First-principles data

Crystal, Symmetry, Case, Functional, Remark, Result, measured
Hf2CS, R3m, "N substituting for S, 25% N", HSE06, -, density of electronic states g(E) within roughly 0.4 eV on either side of the Fermi level 0.180 states/eV per atom, -
LaIr2GeP, P4/nmm, "(100) surface, 8.3 Å film", MS0, -, work function φ 3.91 eV, -
trigonal Ta₅Nb₃C₂N₂, "P3m1, No. 156", -, r2SCAN, -, unit cell dimension a 3.112 angstrom; lattice constant c 19.59 angstrom, -
tetragonal Sr₂CaAg₂ intermetallic, "P4/mbm, No. 127", "neutral calcium monovacancy (V_Ca), 30-atom supercell, elemental reference states", PBEsol, -, E_form 0.98 eV, -
cubic lithium barium bismuth oxide LiBa₄Bi₃O₁₂, "Im3̄m, No. 229", -, r2SCAN, -, mean atomic volume 15.4 Å³ per atom, -
monoclinic ordered Sc₀.₂In₀.₈N, "Cm, No. 8", "(010) facet, 5.3 Å thick film", r²SCAN+D3(BJ)-ATM, -, ionisation energy 4.80 eV, -
Zn2SiO4, I-42d, "Pt substituting for Si, 1 in 4", r2SCAN, -, total magnetic moment per cell 2 Bohr magnetons; maximum atom-resolved spin moment 0.952 Bohr magnetons, -
orthorhombic TiSiGe, "Fdd2, No. 43", "(010) facet, 6.5 Å thick film", LDA, doubtful: it includes the strain energy of another functional's geometry, surface energy per unit area 2.10 J m⁻², -
orthorhombic ordered GaSe₀.₇₅S₀.₂₅, "Pmc2₁, No. 26", "2D sheet, thickness of 2 layers", LDA, doubtful, ionisation energy 5.90 eV, -
tetragonal yttrium zirconium arsenide YZrAs, "P4/nmm, No. 129", "phosphorus-for-arsenic substitution (P_As), 1 out of 8", MACE-MPA-0 (machine-learned potential), -, substitution energy E_sub -0.11 eV, -
orthorhombic ordered Si₁.₅Ge₀.₅C, "Cmc2₁, No. 36", -, PET-MAD-S 1.6 (machine-learned potential), -, longitudinal wave speed cL in a polycrystal 8.923 km s⁻¹; polycrystalline transverse sound velocity 5.478 km s⁻¹; Debye characteristic temperature from elastic data 762.0 K, -
rhombohedral francium copper arsenide Fr₃Cu₃As₂, "R3̄m, No. 166", "carbon-for-arsenic substitution (C_As), 1 out of 8", LDA, doubtful, calculated largest energy gap near the Fermi level 0.390 eV, -
orthorhombic manganese hafnium tungsten oxide Mn₂HfWO₈, "Cmmm, No. 65", "(010) facet, 7.0 Å thick film", r2SCAN, not the ground state, electron affinity (EA) 5.56 eV, -
orthorhombic Ag₂GeTe₃, "Imm2, No. 44", "(100) facet, 8.9 Å thick film", MS0, -, ionisation energy 4.99 eV, -
tetragonal NaLiBa₂Nb₄O₁₂, "I4/mmm, No. 139", -, SevenNet-l3i5 (machine-learned potential), -, polycrystalline shear modulus in the Voigt-Reuss-Hill approximation 82.14 GPa; Young's modulus E in the Hill approximation 199.7 GPa; highest Γ-point phonon frequency of the simulation cell 671.7 cm⁻¹; VRH Poisson's ratio 0.216; longitudinal wave speed cL in a polycrystal 6.532 km s⁻¹; polycrystalline transverse sound velocity 3.933 km s⁻¹, -
Ti2NbB4, Immm, "neutral B vacancy (3-fold site), 35-atom cell", r2SCAN, -, density of electronic states g(E) within roughly 0.4 eV on either side of the Fermi level 0.342 states/eV per atom, -
tetragonal Ti₃Nb₂CN₄, "I4mm, No. 107", -, r2SCAN, -, unit cell dimension a 3.064 angstrom; lattice constant c 21.62 angstrom, -
rhombohedral KBO₂, "R3̄c, No. 167", "neutral boron monovacancy (V_B), 48-atom host supercell", LDA, -, calculated energy gap between occupied and unoccupied states 0.960 eV, -
monoclinic Nb₂Sn₃S₆Se₄, "Cm, No. 8", "2D sheet, thickness of 2 layers", r²SCAN+D3(BJ), doubtful, electron affinity (EA) 5.55 eV, -
monoclinic CsC₂N₅, "C2/c, No. 15", "(001) facet, 15.0 Å thick film", r2SCAN, -, electron affinity (EA) 2.08 eV, -
RbZnAuTe2, Cmme, -, mBJ, -, hole conductivity effective mass (directional harmonic mean) 0.683 mₑ, -
trigonal Nb₃V₄Sn₂ intermetallic, "P3̄m1, No. 164", "neutral niobium on the vanadium site (Nb_V) (next to 1 V), 36-atom supercell, elemental reference states", SevenNet-0 (machine-learned potential), -, E_form 0.19 eV, -
orthorhombic K₄H₃Cl, "Cmmm, No. 65", -, GW (G0W0@r²SCAN), -, calculated largest energy gap near the Fermi level 6.451 eV; calculated energy gap between occupied and unoccupied states 6.451 eV, -
tetragonal lanthanum palladium gallium germanide LaPd₂GaGe, "P4/nmm, No. 129", -, PBEsol, -, lowest zone-center optical phonon frequency (negative if imaginary) 64.65 cm⁻¹, -
orthorhombic Ba₂HfOS₃, "Immm, No. 71", "(010) facet, 7.5 Å thick film", r2SCAN, -, ionisation energy 3.98 eV, -
tetragonal calcium magnesium indium oxide CaMg₂InO, "P4/mmm, No. 123", -, PBEsol, -, bulk modulus B 62 GPa, -
monoclinic ordered Cd₀.₈Zn₀.₂Te, "Cm, No. 8", "(010) facet, 6.8 Å thick film", HSE06, -, calculated bandgap energy 2.31 eV, "Cd0.8Zn0.2Te (alloy, F-43m): optical gap = 1.57 eV (300 K, transmission cut-on energy, optical transmission)"
Ni, -, "(111) facet, 12.0 Å thick film", r2SCAN, -, work function φ 4.89 eV, "work function = 5.35 eV (fcc, (111) face)"
GdSI, -, "bismuth-for-sulfur substitution (Bi_S) in a sheet, 1 out of 12", HISS, -, calculated energy gap between occupied and unoccupied states 1.341 eV; maximum atom-resolved spin moment 7.040 Bohr magnetons, -
cubic RhPd₇ intermetallic, "Fm3̄m, No. 225", "manganese-for-rhodium substitution (Mn_Rh), 1 out of 4", MACE-MPA-0 (machine-learned potential), -, substitution energy E_sub -1.13 eV, -
monoclinic HgTeSe₂, "C2/m, No. 12", "2D sheet, thickness of 2 layers", HSEsol, -, calculated minimum vertical band gap 1.296 eV, -
AuNiSb, F-43m, "neutral B interstitial, 24-atom cell, from the pure elements", PET-OMAD-S (machine-learned potential), -, E_form 1.91 eV, -